Computed values

According to PBE+U, YbFe₂O₄ (R3̄m, no. 166) has an enthalpy of formation of -2.21 eV/atom.
Experiment gives Pd3P2S8 (P-3m1) a = 6.836, c = 7.239 Å (trigonal, single crystal). According to rVV10, Pd₃P₂S₈ (P3̄m1, no. 164) has a unit-cell parameter a of 6.935 Å and a c of 7.345 Å.
Measurements on SrB4O7 (Pmn21) find a formation enthalpy of -3332.6 kJ/mol (orthorhombic, 298 K). According to DFT (LDA), SrB₄O₇ (Pmn2₁, no. 31) has an enthalpy of formation of -3.00 eV/atom.
According to revPBE+D3, Ba₆SbB₃S₁₂ (P2₁/c, no. 14) has a unit-cell parameter a of 12.829 Å, a lattice parameter b of 20.945 Å, a c of 8.267 Å and a lattice parameter β of 101.36 degrees.
At the revPBE+D3 level, columbite-type MgNb₂O₆ shows a high-frequency dielectric constant ε_∞ of 4.86.
When TlI (Cmcm) is measured, the formation enthalpy is -123.8 kJ/mol (298 K). At the r2SCAN+D3 level, CsCl-type TlI (Pm-3m) shows an enthalpy of formation of -0.73 eV/atom.
Experimentally, CsCl (Pm-3m) has a zone-centre LO phonon of 161 cm⁻¹ (CsCl type). At the PBE0 level, alpha-CsCl (Pm3̄m, no. 221) shows a highest phonon frequency as q → 0 including the nonanalytic term of 150 cm^-1 and a LO(Γ) frequency of 150 cm^-1.
At the DFT-r2SCAN level, Na3As-type Na₃Sb shows an E_coh of 2.02 eV/atom.
In experiments on Pb5S2I6 (C2/m), the volume is 35.26 Å³/atom (diffraction). According to DFT-HSE06, Pb5S2I6 (C2/m) has a mean atomic volume of 37.8 A^3/atom.
Measurements on FeSb2O4 (P42/mbc) find a = 8.618, c = 5.923 Å (schafarzikite, synthetic). According to HSE06+D3, schafarzikite (FeSb₂O₄) (remark: D3 may have made this false) has a unit-cell parameter a of 8.554 Å and a c of 5.856 Å.
Experiment gives OsS2 (Pa-3) an optical gap of 2.0 eV (pyrite, polycrystal). According to DFT-r2SCAN, pyrite-type OsS₂ has a calculated bandgap of 0.15 eV.
As measured, Rb3Ta2AsS11 (Cc) has a volume of 25.67 Å³/atom (100 K, diffraction). At the rev-vdW-DF2 level, Rb3Ta2AsS11 (Cc) shows a mean atomic volume of 25.9 A^3/atom.
When SnGeS3 (P21/c) is measured, the band gap is 2.23 eV. At the G₀W₀@HSE06 level, SnGeS3 (P21/c) (on the r2SCAN+rVV10 structure) shows a calculated bandgap of 2.74 eV.
Experimentally, Bi2Ge3O9 (P63/m) has a volume of 14.86 Å³/atom (diffraction). At the PBE+D3 level, Bi₂Ge₃O₉ (P6₃/m, no. 176) shows a mean atomic volume of 15.2 A^3/atom.
According to DFT-r2SCAN, L12 LuPt₃ (Pm3̄m, no. 221) has an enthalpy of formation of -1.11 eV/atom.
At the DFT (LDA) level, A15 Cr₃Ga shows a net magnetization of 0.00 μB/atom.
Measurements on LiClO4 (Pnma) find a = 8.645, b = 6.851, c = 4.825 Å (173 K, diffraction, on the paper's own axes). At the DFT-HSE06 level, LiClO₄ (Pnma, no. 62) shows a unit-cell parameter a of 8.668 Å, a lattice parameter b of 6.942 Å and a c of 4.889 Å.
According to r2SCAN+rVV10, perovskite YTiO₃ (Pnma, no. 62) has an enthalpy of formation of -3.60 eV/atom.
In the lab, KCl (Fm-3m) shows a C44 of 6.3 GPa (300 K). At the RPBE level, rocksalt KCl (Fm3̄m, no. 225) shows an elastic stiffness coefficient c33 of 26.4 GPa, an elastic stiffness coefficient c44 of 6.6 GPa and an elastic stiffness coefficient c66 of 6.6 GPa.
Measurements on NiSO4·H2O (C2/c) find a volume of 9.49 Å³/atom (113 K, diffraction). At the HSEsol level, NiSO₄·H₂O (C2/c, no. 15) shows a mean atomic volume of 9.3 A^3/atom.
Experimentally, BaMn2Sb2 (I4/mmm) has a Debye temperature of 202 K (tetragonal ThCr2Si2-type, calorimetric, heat capacity). According to HSE06+D3, BaMn₂Sb₂ (I4/mmm, no. 139) (remark: D3 may have made this false; near a switch in D3) has a Debye temperature (Θ_D) of 229 K.
In the lab, Cu3SbSe3 (Pnma) shows a formation enthalpy of -164 kJ/mol (298 K, EMF). At the DFT-PBE level, bytízite (Cu₃SbSe₃) shows an enthalpy of formation of -0.13 eV/atom.
Experimentally, ZnFe2O4 (Fd-3m) has a bulk modulus of 174 GPa (powder, synchrotron X-ray diffraction in He or Ne). At the BEEF-vdW level, franklinite (ZnFe₂O₄) shows an incompressibility of 149 GPa.
Measurements on BaSnO3 (Pm-3m) find a band gap of 3.1 eV (perovskite). At the r2SCAN with independent particles and HSE06's gap, where absorption reaches 1 per μm level, cubic BaSnO3 (Pm-3m) (on the r2SCAN structure) (remark: by direct transitions alone, 0.46 eV above the indirect gap) shows a calculated optical bandgap of 2.97 eV.